{"compound": "monoclinic Cs2NdP5O15", "space_group": "#9", "method": "an optimally tuned hybrid", "remark": "4f levels left out", "calculated energy gap [eV]": 9.40}
{"compound": "trigonal Ti5Co6In", "space_group": "#164", "method": "DFT-r2SCAN", "calculated energy gap [eV]": 0.00}
{"compound": "monoclinic Ag2InGaO4", "space_group": "#12", "method": "DFT-r2SCAN", "calculated energy gap [eV]": 0.85}
{"compound": "tetragonal Li2SrSnTe4", "space_group": "#121", "method": "DFT-HSE06", "calculated energy gap [eV]": 1.19}
{"compound": "tetragonal Y2SiTe", "space_group": "#141", "method": "DFT-HSE06", "calculated energy gap [eV]": 0.00}
{"compound": "orthorhombic Zn2GaO2N", "space_group": "#36", "method": "DFT-HSE06", "calculated energy gap [eV]": 2.61}
{"compound": "triclinic Ag4Zn3Al2", "space_group": "#2", "method": "DFT-r2SCAN", "calculated energy gap [eV]": 0.00}
{"compound": "rhombohedral In4SnS8", "space_group": "#160", "method": "DFT-HSE06", "calculated energy gap [eV]": 1.33, "observed": "In4SnS8 (Fd-3m): band gap = 2.0 eV (approximate)"}
{"compound": "LiSiBO4", "space_group": "I-4", "method": "DFT-HSE06", "calculated energy gap [eV]": 8.65}
{"compound": "Ga4SnO8", "space_group": "C2/m", "method": "DFT-HSE06", "calculated energy gap [eV]": 4.06}
{"compound": "monoclinic AuAsO4", "space_group": "#15", "method": "DFT-HSE06", "calculated energy gap [eV]": 3.70}
{"compound": "YSbO4", "space_group": "P21/c", "method": "DD-RSH-CAM with spin-orbit coupling", "calculated energy gap [eV]": 5.67}
{"compound": "Mg2InCr3S8", "space_group": "R-3m", "method": "DFT-HSE06", "calculated energy gap [eV]": 2.69}
{"compound": "orthorhombic RbCuHfSe3", "space_group": "#63", "method": "DFT-HSE06", "calculated energy gap [eV]": 1.16, "observed": "band gap = 1.2 eV (powder, diffuse reflectance)"}
{"compound": "trigonal TiPt", "space_group": "#164", "method": "DFT-r2SCAN", "calculated energy gap [eV]": 0.00}
{"compound": "tetragonal Cu2GaAlTe4", "space_group": "#82", "method": "DFT-HSE06", "calculated energy gap [eV]": 1.57, "observed": "Cu2GaAlTe4 (alloy, I-42d): band gap = 1.45 eV (nanostructure)"}
{"compound": "orthorhombic In2AlN3", "space_group": "#36", "method": "r2SCANh", "calculated energy gap [eV]": 2.02}
{"compound": "NbRuSb half-Heusler", "method": "an optimally tuned hybrid with spin-orbit coupling", "calculated energy gap [eV]": 0.56}
{"compound": "hexagonal Ho2Ga3Si", "space_group": "#191", "method": "DFT-r2SCAN", "remark": "4f levels left out", "calculated energy gap [eV]": 0.00}
{"compound": "tetragonal KInSe2", "space_group": "#122", "method": "evGW0", "calculated energy gap [eV]": 2.94, "observed": "KInSe2 (C2/c): band gap = 2.71 eV (film, UV/visible spectroscopy)"}
{"compound": "tetragonal Ga2GeTe", "space_group": "#122", "method": "DFT-HSE06", "calculated energy gap [eV]": 0.96}
{"compound": "trigonal Cd3Te2S", "space_group": "#156", "method": "r2SCAN+rVV10", "calculated energy gap [eV]": 0.54}
{"compound": "monoclinic BiClF2", "space_group": "#11", "method": "r2SCAN+rVV10", "calculated energy gap [eV]": 4.01}
{"compound": "Ta3NbS6", "space_group": "P6322", "method": "DFT-HSE06", "calculated energy gap [eV]": 0.43}